rVV10 run on As2B2GaP in #38 finished: mean atomic volume = 20.7 Å3/atom
PBE run on Cl6NaNb, sheet, under an in-plane biaxial strain of -1.5% finished: ionization potential (IP) = 7.68 eV
PBE run on LaPt2Sn in #123 (remark: without LO-TO splitting) finished: highest-frequency Γ mode without LO–TO splitting = 135 cm^-1
PBEsol run on NiSi2 in Fm-3m, at 8 GPa finished: mean atomic volume = 12.5 Å3/atom [lab value: NiSi2 (Fm-3m) at ambient pressure: volume 13.17 Å³/atom (diffraction)]